formula, symmetry, system, method, remark, result, experiment
Mg2Hg3S4Se, I-4m2, -, GGA-PBEsol, -, volume per atom 25.0 Å³/atom, -
KV2S2O, P4/mmm, -, HSE, -, volume per atom 18.3 Å³/atom, -
tetragonal AgGaGeSe4, "I-4, #82", -, vdW-DF-C09, -, elastic stiffness constant C13 35.27 GPa; elastic stiffness constant C33 59.45 GPa; elastic stiffness constant C44 30.14 GPa; ν_VRH 0.287; polycrystalline P-wave velocity 3.530 km/s; polycrystalline shear wave velocity 1.930 km/s, -
ZrFeCo4, F-43m, "-3.6% biaxial strain in the (001) plane, other dimensions held", GGA-PBEsol, -, energy relative to the unstrained structure 50.11 meV per atom; mean biaxial stress (tension positive) -19.54 GPa, -
tetragonal La2RhAl4Ge2, "I4/mmm, #139", -, HSE, -, DOS within ~0.2 eV of E_F 0.293 states/eV per atom, -
tetragonal Rb2SnCl4I2, "I4/mmm, #139", -, r²SCAN, -, electron band mass 0.42 m₀, -
tetragonal In2Sb4O8BrCl, "I4/mmm, #139", -, GGA-PBEsol, -, volume per atom 15.1 Å³/atom, -
tetragonal BaPbCoGe2, "I4mm, #107", same cell size and shape as BaPbRhGe2, r²SCAN, -, DOS within ~0.2 eV of E_F 0.582 states/eV per atom, -
stannite Ag2CoSnS4, -, -, PET-OMat-S (machine-learned potential), -, formation enthalpy -0.23 eV per atom, -
Zn4AlGaO7, P63/mmc, -, GGA-PBEsol, -, min. optical phonon freq. at Γ (imag. as negative) 28.56 1/cm, -
monoclinic PbCd3S4, "Pm, #6", (001) in-plane biaxial strain of +0.75%, LC-ωPBE, -, calculated E_g (direct) 7.168 eV, -
orthorhombic Rb2CuAgHfTe4, "C222, #21", under 1 GPa, HSE, -, volume per atom 32.8 Å³/atom, -
tetragonal Li2TiF6, "P42/mnm, #136", under 3 GPa, PET-OMat-S (machine-learned potential), -, volume per atom 10.5 Å³/atom, Li2TiF6 (P42/mnm) at ambient pressure: volume 10.64 Å³/atom (diffraction)
Mo2VSi2, P4/mbm, "+2.4% biaxial strain in the (001) plane, other dimensions held", r²SCAN, -, DOS within ~0.2 eV of E_F 0.790 states/eV per atom; energy relative to the unstrained structure 23.64 meV per atom; mean biaxial stress (tension positive) 10.83 GPa, -
monoclinic CsScH2P2O8, "P21/c, #14", +4.5% strain applied along the [100] axis, HSEsol+SOC, -, electron band mass 1.01 m₀, -
orthorhombic Ti3Pt, "Cmcm, #63", same cell size and shape as Hf3Pt, HSE, -, DOS within ~0.2 eV of E_F 0.820 states/eV per atom, -
monoclinic Y6Te2S, "C2/m, #12", same cell size and shape as In6Te2S, r²SCAN, -, calculated energy gap 0.00 eV, -
Cu2InGa4, C2/m, +3% biaxial strain in the (100) plane, PET-OMAD-S (machine-learned potential), -, volume per atom 17.3 Å³/atom, -
orthorhombic Zr3Se, "Cmcm, #63", +4.5% strain applied along the [010] axis, MACE-MPA-0 (machine-learned potential), -, energy relative to the unstrained structure 14.22 meV per atom; σ_uniaxial (tensile > 0) 4.469 GPa, -
tetragonal Pb2MoWO8, "I-4, #82", -, HSE, -, density 7.478 g/cm3; mean nearest-neighbor separation 1.918 Å; length of lattice vector a 5.486 Å; lattice constant c 12.13 Å; average Pb-site bond length (8 nearest neighbors) 2.647 Å, "PbMo0.5W0.5O4 (alloy, tungstenian wulfenite (chillagite), I41/a): density 7.5 g/cm³ (single crystal, natural mineral, specific gravity, W:Mo about 1:1)"
TiSe, Pnma, +1.6% uniaxial strain along [001], GGA-PBEsol, -, calculated energy gap 0.00 eV, -
rhombohedral Fe7Cr6, "R-3m, #166", (0001) in-plane biaxial strain of +2%, GGA-PBEsol, doubtful, length of lattice vector a 4.585 Å; lattice constant c 23.68 Å; density 8.125 g/cm3; mean nearest-neighbor separation 2.308 Å; min. Fe–1NN distance 2.256 Å; maximum distance from Fe to its first-shell neighbors 2.722 Å, -
cubic Zr6GeSb, "Pm-3, #200", -, GGA-PBEsol, without LO-TO splitting, highest Γ-point phonon frequency 235 1/cm, -
trigonal Sc2GeS, "P3m1, #156", -, LDA, -, DOS within ~0.2 eV of E_F 0.649 states/eV per atom, -
tetragonal K2NaLaF6, "P4/mcc, #124", -, PET-MAD-S 1.6 (machine-learned potential), -, volume per atom 17.8 Å³/atom, -
hexagonal ScLuZr6, "P-6m2, #187", -, r²SCAN, -, density 6.618 g/cm3; mean nearest-neighbor separation 3.196 Å; length of lattice vector a 6.567 Å; lattice constant c 5.155 Å; average Lu-site bond length (12 nearest neighbors) 3.249 Å, -
monoclinic CdAsI, "P21/m, #11", -, r2SCAN+D3(BJ), -, DOS within ~0.2 eV of E_F 0.176 states/eV per atom; G_Hill 7.27 GPa; VRH Young's modulus 19.51 GPa; ν_VRH 0.342, -
orthorhombic Nb2WVO8, "Cmmm, #65", -, GGA-PBEsol, not the ground state; doubtful: two programs disagree under PBEsol, largest local spin magnetic moment μ_spin 1.329 μ_B, -
La2InTe, R-3m, -, GGA-PBEsol, -, volume per atom 33.2 Å³/atom, -
orthorhombic PbCd4Te5, "Imm2, #44", -, GGA-PBEsol, -, volume per atom 36.5 Å³/atom, -
orthorhombic As3InS6, "Cmc21, #36", -, GGA-PBEsol, -, volume per atom 23.0 Å³/atom, -
TaMn2B, Cmcm, -, GGA-PBEsol, -, bulk modulus 301 GPa, -